| crystal | symmetry | case | method | remark | result | measured |
|---|---|---|---|---|---|---|
| Sn₃SeTe₂ | P3̄m1 | - | DFT (PBE) | without LO-TO splitting | highest optical phonon frequency at Γ 136 cm-1 | - |
| YSc₂N₃ | P3̄m1 | - | PET-OMAD-S+D3(BJ) (machine-learned potential) | - | volume per atom 12 A^3/atom | - |
| Cu | - | - | SevenNet-0 (machine-learned potential) | - | volume per atom 12 A^3/atom | volume 11.49 Å³/atom (180 K, diffraction) |
| PdIrGe | P6₃/mmc | - | DFT (PBEsol) | - | ΔEf -0.1 eV atom⁻¹ | - |
| GaBN₂ | P4̄m2 | - | DFT (PBEsol) | - | calculated Eg 3.0 eV | - |
| Sn₃N₄ | I4̄3d | - | PET-OMAD-S (machine-learned potential) | - | lowest optical phonon frequency at Γ (imaginary shown as negative) 77.86 cm-1 | - |
| ordered W₀.₅Mo₀.₅Se₂ | - | 2D sheet | DFT (PBEsol) | - | calculated Eg 1.6 eV | - |
| Zr₂NbRu₃Si₃ | Amm2 | - | DFT (PBEsol) | - | DOS within ~0.2 eV of EF 0.606 states/eV per atom | - |
| InNbO2S2 | Cmmm | - | DFT (PBE) | - | DOS within ~0.2 eV of EF 0.262 states/eV per atom | - |
| KRbGe₂O₃ | R3̄m | - | MACE-MPA-0 (machine-learned potential) | without LO-TO splitting | highest optical phonon frequency at Γ 690 cm-1 | - |
| Ba₃Al₂Si₂ | Immm | (001)-plane biaxial strain: +1%, cell clamped out of plane | DFT-LDA | - | DOS within ~0.2 eV of EF 0.465 states/eV per atom | - |
| Gd2AuGeSi2 | Fmmm | - | PBE+U | - | volume per atom 21 A^3/atom | - |
| Ba₂HfO₄ | I4/mmm | - | DFT (PBE) | doubtful | density 7.169 g/cm3; average nearest-neighbor distance at the 6-coordinate Hf site 2.102 Å | - |
| ZrSiC₂ | P3m1 | biaxially strained by +2% in the (0001) plane | MACE-MPA-0 (machine-learned potential) | - | ΔE vs. the undeformed cell 8.161 meV/atom; mean in-plane stress σ∥ (positive = tensile) 4.693 GPa | - |
| Cd₃STe₂ | Cm | biaxially strained by +1.2% in the (001) plane | PET-OMAD-S (machine-learned potential) | - | volume per atom 31 A^3/atom | - |
| Sb₂Sr₂CaFe₂O₈ | I4/mmm | - | optB86b-vdW+U | - | largest local magnetic moment (spin contribution) 3.619 μ_B | - |
| NbSn2 | Fddd | - | DFT (r2SCAN) | - | volume per atom 23 A^3/atom | volume 22.19 Å³/atom (diffraction) |
| RhPtPb₄ | I422 | - | DFT (r2SCAN) | - | DOS within ~0.2 eV of EF 0.535 states/eV per atom | - |
| W | P6₃/mmc | - | DFT (PBEsol) | - | volume per atom 16 A^3/atom | W (Im-3m): volume 15.85 Å³/atom (diffraction) |
| Ba₂TiRuO₆ | P4/mmm | biaxially strained by +1% in the (100) plane | DFT (PBE) | - | c 8.199 Å; density 6.506 g/cm3; average distance from each atom to its closest neighbor 2.175 Å; shortest Ti–neighbor distance in the first coordination shell 1.992 Å; longest Ti bond length in the first coordination shell 2.030 Å; lattice strain Δd/d0 of the (100) planes -0.852 % | - |
| TiSnNbSe₆ | Cm | - | DFT (r2SCAN) | doubtful: it includes the strain energy of another functional's geometry | ΔEf -0.8 eV atom⁻¹ | - |
| SnHfO₄ | Cmmm | fixed SnGeO₄ cell | DFT (PBE) | without LO-TO splitting | highest optical phonon frequency at Γ 919 cm-1 | - |
| Hg₂CrO₄ | C2/c | - | AM05 | - | me* 0.70 m₀ | - |
| CuSi₂ | I4/mcm | - | DFT (r2SCAN) | - | ΔEf 0.4 eV atom⁻¹ | - |